- ZrTi3O8 (#115): GFN1-xTB (tight binding) mean atomic volume 11.0 A^3/atom
- Al2PAs (#8), under uniaxial strain of +1% in the [100] direction: MACE-MPA-0+D3(BJ) (machine-learned potential) mean atomic volume 21.5 A^3/atom
- TaW2HfS8 (#187): PBE+D3(BJ) mean atomic volume 18.7 A^3/atom
- A15-type V3Ge: DFT-PBE mean atomic volume 13.5 A^3/atom; vs observed: volume 13.55 Å³/atom (diffraction)
- Ca3ZnO4 (#44): MACE-MPA-0 (machine-learned potential) mean atomic volume 15.7 A^3/atom
- SnGe6Pb (#156): AM05 mean atomic volume 26.7 A^3/atom
- Ge9Si7 (#6), (100) plane strained biaxially by +1.2%: CHGNet 0.3.0 (machine-learned potential) mean atomic volume 22.5 A^3/atom
- Nb2AlC MAX phase (#194): PET-OMat-S (machine-learned potential) mean atomic volume 14.8 A^3/atom
- zircon-type ZrSiO4, (100) plane strained biaxially by +1.5%: rigid-ion Morse (force field) mean atomic volume 11.2 A^3/atom; vs observed: unstrained ZrSiO4 (I41/amd): volume 10.90 Å³/atom (diffraction)
- ZrTi6N7 (#166), under 10 GPa pressure: GFN1-xTB (tight binding) mean atomic volume 8.9 A^3/atom
- CuBiS2 (#122): AM05 mean atomic volume 23.8 A^3/atom; vs observed: CuBiS2 (Pnma): volume 21.81 Å³/atom (diffraction)
- Na2Ba2H3F3 (#115), under 12 GPa pressure: PET-OMat-S (machine-learned potential) mean atomic volume 13.0 A^3/atom
- TaNb2C3 (Immm), -1% biaxial strain in the (001) plane: PET-OMAD-S (machine-learned potential) mean atomic volume 10.9 A^3/atom
- VNbO4 (#65), (001) plane strained biaxially by +1.5%: DFT-PBEsol mean atomic volume 10.9 A^3/atom
- YAl2N3 (#156): DFT (r2SCAN) mean atomic volume 12.8 A^3/atom
- cubic perovskite lead metastannate (#221): TPSS mean atomic volume 13.6 A^3/atom; vs observed: PbSnO3 (Fd-3m): volume 15.39 Å³/atom (diffraction)